| Crystal | Space group | Case | Theory | Remark | Result | experimental value |
|---|---|---|---|---|---|---|
| SnHgSe2 | R3m | sheet, 2 layers | LDA | doubtful | work function 4.60 eV | - |
| Au₃Cu₂ | - | (001) surface slab, t_film ≈ 13 Å, surface ∥ parent {111}_tet, Zn replacing the outermost Au | vdW-DF3-opt2 | - | density of states within about 0.2 eV of the Fermi level 0.284 states/eV per atom | - |
| Y8Zn2In | C2/m | (010) surface, 7.7 Å film | optPBE-vdW | - | density of states within about 0.2 eV of the Fermi level 1.413 states/eV per atom | - |
| monoclinic Sc₆As₄TeS | C2/m, No. 12 | - | MS1 | - | energy of formation -1.52 eV per atom | - |
| TaPtS₂Se₂ | - | substitutional chlorine on the selenium site (next to 2 Pt and 1 Ta) in a sheet, 12.5% Cl-doped | LDA | - | density of states within about 0.4 eV of the Fermi level 0.257 states/eV per atom | - |
| PdGaF6 | P-1 | neutral F vacancy (site 3 of 3), 32-atom cell | r²SCAN | doubtful: the result may have an error that comes from the set-up or the analysis | mean outward shift of the defect site's first shell of neighbours 0.247 Å | - |
| BeCdO2 | I-42d | (110) surface, 8.2 Å film | PET-OMat-S+D3(BJ) (machine-learned potential) | - | surface energy 1.25 J/m² | - |
| orthorhombic CoNi₂B | Cmcm, No. 63 | (110) surface plane, slab thickness = 5.2 Å | r²SCAN | - | net moment 0.54 μB per atom | - |
| tetragonal PtPd₃Au₂ | P4/mmm, No. 123 | neutral palladium-on-gold antisite, 24-site supercell | r²SCAN | - | density of states within about 0.4 eV of the Fermi level 1.123 states/eV per atom | - |
| tetragonal Fe₄Co₃Pd | I4/mmm, No. 139 | (100) surface plane, slab thickness = 3.8 Å | GGA-PBEsol | - | mean distance to the nearest neighbour 2.362 Å; distance between the film's outermost nuclei 2.779 Å; shortest distance between two atoms 2.280 Å | - |
| orthorhombic Ba₃Sr₃Mg₂ | Immm, No. 71 | (100) surface plane, slab thickness = 8.9 Å | r²SCAN | - | density of states within about 0.2 eV of the Fermi level 1.229 states/eV per atom | - |
| Au4Ag3CdIn | Cm | - | r²SCAN | - | energy of formation -0.14 eV per atom | - |
| orthorhombic Li₂SrAsH | Cmcm, No. 63 | (100) surface plane, slab thickness = 8.4 Å | LDA | doubtful: it includes the strain energy of another functional's geometry | surface energy 0.77 J/m² | - |
| Ta4Al5 | I4/mmm | Pb substituting for Al (next to 8 Al and 4 Ta), 1 in 15 | HSE | - | density of states within about 0.4 eV of the Fermi level 0.344 states/eV per atom | - |
| rhombohedral CsICl₆ | R3̄m, No. 166 | neutral lithium in an interstitial position, 32-site supercell | r²SCAN+rVV10 | doubtful: the cell's symmetry or starting geometry may have kept it from a lower structure | net spin moment of the cell 1 μB; largest spin moment on one atom 0.157 μB | - |
| PuOBr | P4/nmm | (100) surface, 10.1 Å film | r²SCAN | - | ionization potential 3.17 eV | - |
| orthorhombic AgSn₅Sb₄ | Fmmm, No. 69 | substitutional aluminum on the tin site (next to 1 Ag and 5 Sb), 1/15 substitution | GGA-PBEsol | - | substitution energy 0.23 eV | - |
| monoclinic Mn₃FeCo₁₀ | Pm, No. 6 | - | MEAM (force field) | - | bulk modulus 182 GPa | - |
| tetragonal Au₈Sb | I4/mmm, No. 139 | - | optB88-vdW | doubtful: it includes the strain energy of another functional's geometry | energy of formation 0.08 eV per atom | - |
| B1 ZrN | - | - | r²SCAN | - | volume 12.1 Å³ per atom | volume = 11.99 Å³/atom (diffraction) |
| rhombohedral ScPt₂Zn₂Ga₂ | R3̄m, No. 166 | (0001) surface plane, slab thickness = 13.8 Å | LDA (VWN) | - | density of states within about 0.2 eV of the Fermi level 0.497 states/eV per atom | - |
| monoclinic Hf₂Zr₆SiCN₄ | C2, No. 5 | - | GGA-PBEsol | - | volume 14.8 Å³ per atom | - |
| monoclinic RbGaP | C2/m, No. 12 | (010) surface plane, slab thickness = 7.9 Å | HSE | - | calculated band gap 1.17 eV | - |
| PdAg4Sn | C2/m | (110) surface, 7.6 Å film | r²SCAN | - | calculated band gap 0.00 eV | - |
| monoclinic MgPt₇Sb₂P₂ | C2/m, No. 12 | - | MS-PBEl | - | density of states within about 0.4 eV of the Fermi level 0.380 states/eV per atom | - |
| rhombohedral Al₄Ti₂C₅ | R3̄m, No. 166 | neutral titanium vacancy, 33-atom simulation cell, with respect to the elemental phases | SCAN | doubtful: it includes the strain energy of another functional's geometry | defect formation energy 8.12 eV | - |
| scheelite-type ScVO₄ | I4₁/a, No. 88 | (001) surface plane, slab thickness = 13.2 Å | HSE | - | electron affinity 4.83 eV | - |
| CdO | Fm-3m | - | HSEsol | doubtful | calculated band gap 0.88 eV | band gap = 0.8 eV (rock-salt, 298 K, indirect) |
| orthorhombic Co₂CuAgAl₄ | C222, No. 21 | - | r²SCAN | - | mean distance from Ag to its 8 nearest neighbours 2.552 Å | - |
| Cs2UI5Br | I4mm | - | HSE | - | net moment 0.22 μB per atom | - |
| monoclinic SrPO₃F | P2₁/c, No. 14 | (001) surface plane, slab thickness = 6.9 Å | r²SCAN+D3(BJ)-ATM | - | electron affinity 1.42 eV | - |
| orthorhombic Ca₂Ti₂S₃O₃ | Fmm2, No. 42 | - | r²SCAN | - | volume 16.0 Å³ per atom | - |